crystal & symmetry & case & theory & remark & ω_max(Γ) [cm⁻¹] & measured \\
\hline
LiInSn2O6 & R3 & - & r2SCAN & without LO-TO splitting & 702 & - \\
S & P3_221, #154 & - & HSE06+D3 & without LO-TO splitting & 524 & S (orthorhombic S8, Fddd): highest zone-centre phonon = 470 cm⁻¹ (powder, Raman) \\
Sc2O2ClBr & P4mm, #99 & - & MACE-MPA-0 (machine-learned potential) & without LO-TO splitting & 559 & - \\
BaTe & Pm-3m, #221 & -0.5% (001) biaxial strain & PBEsol & without LO-TO splitting & 74 & - \\
InAl2NAs2 & Imm2 & -2.25% biaxial strain in the (100) plane & r2SCAN & without LO-TO splitting & 758 & - \\
Ti3CuAl2 & P3m1, #156 & - & PET-OMAD-S (machine-learned potential) & without LO-TO splitting & 330 & - \\
Pb6CdTe7 & I4/mmm, #139 & - & HSE06 & without LO-TO splitting & 133 & - \\
BaCuBi & P-6m2, #187 & - & AM05 & without LO-TO splitting & 167 & - \\
MnGa2Se4 & I-4 & - & B3LYP & without LO-TO splitting & 236 & highest zone-centre phonon = 255.3 cm⁻¹ (single crystal, 295 K, polarised Raman) \\
Mg3HgO4 & Pmmm, #47 & - & PBEsol & without LO-TO splitting & 569 & - \\
MgRhAl & P-62m & - & PET-MAD-S 1.6 (machine-learned potential) & without LO-TO splitting & 394 & - \\
Ga4AlN2As3 & R3m, #160 & - & PET-OMAD-S (machine-learned potential) & without LO-TO splitting & 605 & - \\
Cs2TlVSe4 & I-42m, #121 & at 2 GPa & r2SCAN & without LO-TO splitting & 388 & - \\
BeCu2I4 & I-42m & - & MACE-MPA-0 (machine-learned potential) & without LO-TO splitting & 409 & - \\
Li5AgH4At2 & C222 & - & PET-MAD-S 1.6 (machine-learned potential) & without LO-TO splitting & 886 & - \\
MgAgNiAl & F-43m, #216 & - & HSE06 & without LO-TO splitting & 288 & - \\